Q: What does DFT-LDA give for α-tantalum hemicarbide (10 GPa)?
A: The N(E) within ~0.2 eV of E_F is 0.238 states/eV per atom.

Task: estimate the DFT (PBEsol) result for O3-sodium chromite (R-3m) (constrained to the NaGaO2 lattice).
Answer: conduction-band effective mass 1.44 m_e

Task: estimate the DFT (PBEsol) result for Ag5NiSn2 (Pm) ((100) biaxial strain, ε = -0.5%).
Answer: volume per atom 17.1 Å3/atom

Task: estimate the TPSS result for Ge2SbGaTe5 (P3m1) (+2% biaxial strain in the (0001) plane) (remark: doubtful).
Answer: N(E) within ~0.2 eV of E_F 0.210 states/eV per atom

Q: What does DFT (PBEsol) give for CsPbIClBr (Pmmm) (shear strain of +3% between the [010] and [100] directions)?
A: The conduction-band effective mass is 0.16 m_e.

Q: What does GLLB-SC give for ordered Sn0.5Si0.5C (R3m) ((0001) biaxial strain, ε = +2.4%)?
A: The theoretical smallest valence-to-conduction band gap at the same k-point is 2.878 eV.

Q: What does DFT-LDA give for Tl4PbTe3 (I4/mcm) (remark: doubtful: the gap is so narrow that the bands may be crossed or inverted)?
A: The theoretical smallest valence-to-conduction band gap at the same k-point is 0.061 eV.
In experiments on it, the band gap is 0.19 eV (tetragonal, single crystal, ellipsometry / UV-vis diffuse reflectance).

Q: What does r2SCAN meta-GGA give for ferroelectric lithium tantalate (uniaxial strain ε = +0.75% along [11-20])?
A: The frequency of the lowest Γ-point optical mode (negative values denote imaginary frequencies) is 143.0 cm^-1.

Q: What does HSE06@PBE give for Si2P2O (Cmc21)?
A: The theoretical electronic band gap is 2.02 eV.

Q: What does vdW-DF give for Al3B5As8 (Cm) ((010) biaxial strain, ε = +2%)?
A: The N(E) within ~0.4 eV of E_F is 0.106 states/eV per atom.

Q: What does DFT (PBE) give for Fe2CoPd2Ni3 (C2/m) (+1.6% biaxial strain in the (010) plane)?
A: The N(E) within ~0.2 eV of E_F is 0.716 states/eV per atom, the spin polarization near E_F is -60.79 % and the maximum spin magnetic moment on a single atom is 2.976 μB.

Q: What does DFT (PBEsol) give for CsW3O9 (P6/mmm) (5 GPa)?
A: The N(E) within ~0.4 eV of E_F is 0.117 states/eV per atom.

Q: What does WC give for cubic cesium lead bromide (Pm-3m)?
A: The conduction-band effective mass is 0.19 m_e.

Q: What does DFT (PBEsol) give for magnesium silicon arsenide (R-3m) ((0001) biaxial strain, ε = +3%)?
A: The N(E) within ~0.2 eV of E_F is 0.504 states/eV per atom, the average band velocity magnitude at E_F is 5.690 10⁵ m/s, the strain energy is 15.17 meV atom⁻¹ and the ⟨σ_∥⟩ (tension positive) is 3.996 GPa.

Task: estimate the r²SCAN+rVV10 result for ZnGe2SnO5 (P3m1) (remark: without LO-TO splitting).
Answer: highest phonon wavenumber at q = 0 (without LO–TO splitting) 620 cm^-1

Q: What does DFT-LDA give for SnSi5C6 (C2) (5 GPa)?
A: The conduction-band effective mass is 0.29 m_e.

Task: estimate the DFT (PBEsol) result for zinc selenide.
Answer: cell parameter a 5.638 Å, ρ 5.350 g/cm3, average nearest-neighbor distance 2.441 Å, shortest Zn–neighbor distance in the first coordination shell 2.441 Å and distance from Zn to its farthest first-shell neighbor 2.441 Å
In experiments on it, a = 5.668 Å (cubic, 300 K) and the density is 5.27 g/cm³ (Irtran 4).

Task: estimate the DFT (PBEsol) result for Mn3Al (I4/mmm) (constrained to the Mn3Ga lattice).
Answer: N(E) within ~0.2 eV of E_F 0.977 states/eV per atom, average band velocity magnitude at E_F 2.581 10⁵ m/s, spin polarization near E_F -46.25 % and maximum spin magnetic moment on a single atom 2.385 μB

Q: What does GFN1-xTB (tight binding) give for Ge3C (C2/m)?
A: The frequency of the lowest Γ-point optical mode (negative values denote imaginary frequencies) is 40.35 cm^-1.

Q: What does DFT (PBE) give for ordered Ge0.125Si0.875 (P-43m)?
A: The volume per atom is 20.9 Å3/atom.

Task: estimate the rev-vdW-DF2 result for Hf6NiSb2 (P-62m) ((0001) biaxial strain, ε = +1%).
Answer: theoretical electronic band gap 0.00 eV

Task: estimate the PET-OMAD-S (machine-learned potential) result for Ti3Ta3Ru4Cu2 (P-3m1) ((0001) biaxial strain, ε = +2.4%).
Answer: strain energy 15.97 meV atom⁻¹ and ⟨σ_∥⟩ (tension positive) 7.152 GPa

Task: estimate the PBE+D3(BJ) result for ordered MoS1.5Se0.5 (P3m1) (uniaxial strain ε = +3% along [1-100]) (remark: without LO-TO splitting).
Answer: highest phonon wavenumber at q = 0 (without LO–TO splitting) 455 cm^-1

Task: estimate the DFT (PBEsol) result for SnPbSi14 (P-42m) (constrained to the SnGeSi14 lattice).
Answer: average nearest-neighbor distance 2.367 Å and mean distance d_avg of the 4 nearest atoms from the Pb site 2.542 Å

Q: What does PBE0 give for ordered AlP0.25Sb0.75 (Pmm2) ((001) biaxial strain, ε = +1%)?
A: The theoretical smallest valence-to-conduction band gap at the same k-point is 1.983 eV.

Task: estimate the DFT (PBEsol) result for HoFe2Sn2 (I4/mmm).
Answer: enthalpy of formation -0.13 eV per atom

Task: estimate the DFT (PBEsol) result for PdNi3Si4 (Pm) (uniaxial strain ε = +2.4% along [001]).
Answer: cell parameter a 5.248 Å, b-axis lattice constant 3.301 Å, c-axis lattice parameter 5.830 Å, ρ 6.492 g/cm3, average nearest-neighbor distance 2.305 Å and shortest Pd–neighbor distance in the first coordination shell 2.363 Å

Q: What does DFT (PBE) give for CsInO2 (P63/mmc) (4 GPa)?
A: The volume per atom is 16.9 Å3/atom.

Q: What does rSCAN give for ordered Zr0.75Ti0.25O2 (Pmm2) (remark: doubtful)?
A: The conduction-band effective mass is 2.73 m_e.

Q: What does MACE-MPA-0 (machine-learned potential) give for CdHg2Te3 (Imm2)?
A: The enthalpy of formation is -0.29 eV per atom.

Task: estimate the CHGNet 0.3.0 (machine-learned potential) result for CsSb2Se6 (Fd-3m) (3 GPa).
Answer: volume per atom 30.5 Å3/atom

Q: What does PET-MAD-S 1.6 (machine-learned potential) give for Na6ZnSn2 (C2/m)?
A: The volume per atom is 27.6 Å3/atom.
In the lab, it shows a volume of 28.26 Å³/atom (293 K, diffraction).